Computed values

Within B3PW91, BeS (P42/mnm) (+4.5% biaxial strain in the (001) plane) is found to have a calculated smallest direct gap of 5.618 eV. Within DFT-LDA, θ-alumina ((001) in-plane biaxial strain of -1%) is found to have a calculated smallest direct gap of 5.228 eV. As measured, unstrained Al2O3 (sapphire, R-3c) has a band gap of 8.86 eV (perpendicular orientation). Zn4As2IBr (I-4) (under biaxial strain of +1.6% in the (100) plane, other dimensions fixed) was studied in DFT (PBEsol), where its calculated smallest direct gap equals 1.067 eV. Within B1WC, zinc molybdate (I41/a) is found to have a calculated smallest direct gap of 3.195 eV. In experiments on ZnMoO4 (wolframite, P2/c), the band gap is 3.22 eV. Within DFT-LDA, TlCdRhF6 (P312) is found to have a calculated smallest direct gap of 1.757 eV. Within GW (G0W0 from r2SCAN), Ga3Al2BP6 (P3m1) is found to have a calculated smallest direct gap of 1.615 eV. Ag2ZnGeS4 (Pc) (keeping the Ag2ZnSiS4 lattice) was studied in DFT (PBEsol), where its calculated smallest direct gap equals 1.062 eV. Experimentally, unstrained Ag2ZnGeS4 (tetragonal, I-42m) has a band gap of 2.5 eV. Within DFT (PBEsol), AcBr2I (Cmcm) (+3% [010] uniaxial strain) is found to have a calculated smallest direct gap of 2.830 eV. Within DFT (r2SCAN), half-Heusler ZrPtSn is found to have a calculated smallest direct gap of 1.887 eV. SrHfAs2O8 (P-3m1) was studied in DD-r2SCANH, where its calculated smallest direct gap equals 7.707 eV. Within hybrid DFT (HSE06), B20 RuGe (P213) is found to have a calculated smallest direct gap of 0.728 eV. Measurements on RuGe (P213) find a band gap of 0.15 eV (B20 cubic, ceramic, electrical resistivity). LaYO3 (R-3) was studied in DD-RSH-CAM, where its calculated smallest direct gap equals 7.132 eV. Within hybrid DFT (HSE06), LaSeCl (Pnma) is found to have a calculated smallest direct gap of 2.163 eV. Within DD-r2SCANH, Al2Se5 (C2/m) (-3% [010] uniaxial strain) (remark: doubtful: the step to a band edge, which was taken from another method's bands, may not hold here) is found to have a calculated smallest direct gap of 2.601 eV. iodyl fluoride (Cc) (under biaxial strain of +3% in the (010) plane, other dimensions fixed) was studied in DFT-LDA, where its calculated smallest direct gap equals 2.426 eV. Within vdW-DF-C09, In3Al4P7 (R3m) (keeping the In3Al4As7 lattice) is found to have a calculated smallest direct gap of 1.138 eV. Within hybrid DFT (HSE06), Ga2Al2PAs3 (Fmm2) is found to have a calculated smallest direct gap of 2.106 eV. ordered In0.2Ga0.8P (R3m) (-2% [0001] uniaxial strain) was studied in DFT (PBEsol), where its calculated smallest direct gap equals 0.994 eV. AlB2N3 (Cmc21) ((001) in-plane biaxial strain of +3%) was studied in mBJ, where its calculated smallest direct gap equals 5.462 eV. FrNa2AsTe4 (I-42m) was studied in M06-SX, where its calculated smallest direct gap equals 1.383 eV. Within PBEsol+D3(BJ), CaTlO6Br (P312) (keeping the CaTlO6I lattice) is found to have a calculated smallest direct gap of 0.678 eV. Within PBE0, baddeleyite titanium dioxide is found to have a calculated smallest direct gap of 4.681 eV. Measurements on TiO2 (anatase, I41/amd) find a smallest direct gap of 3.5 eV. Within SCAN+rVV10, Mg2Pb3S5 (R-3m) (+1% uniaxial strain along [1-100]) is found to have a calculated smallest direct gap of 1.196 eV. 2H-aluminum phosphide was studied in AM05, where its calculated smallest direct gap equals 2.364 eV. When AlP (F-43m) is measured, the smallest direct gap is 3.6 eV (298 K, at zone centre). ScKTe2 (P-3m1) (keeping the ScAgTe2 lattice) was studied in B1WC, where its calculated smallest direct gap equals 1.828 eV. Within HISS, Ga2AlB2P5 (R3m) is found to have a calculated smallest direct gap of 2.046 eV and a hole mass (harmonic mean over directions) of 0.325 m_e. LaTiBiO6 (P312) was studied in DD-r2SCANH+SOC, where its calculated smallest direct gap equals 4.212 eV. NaYIn2Cl6 (R3) was studied in HSEsol, where its calculated smallest direct gap equals 4.551 eV. CsAcSeTe (R3m) was studied in hybrid DFT (HSE06), where its calculated smallest direct gap equals 3.054 eV. Within evGW0@r2SCAN, MgZn2S3 (I-4m2) is found to have a calculated smallest direct gap of 4.160 eV. Within HSE06+D3(BJ), AuNCO (Cmcm) is found to have a calculated smallest direct gap of 2.266 eV. Ac2SeSBr2 (P-4m2) ((001) in-plane biaxial strain of +1.5%) was studied in hybrid DFT (HSE06), where its calculated smallest direct gap equals 4.138 eV.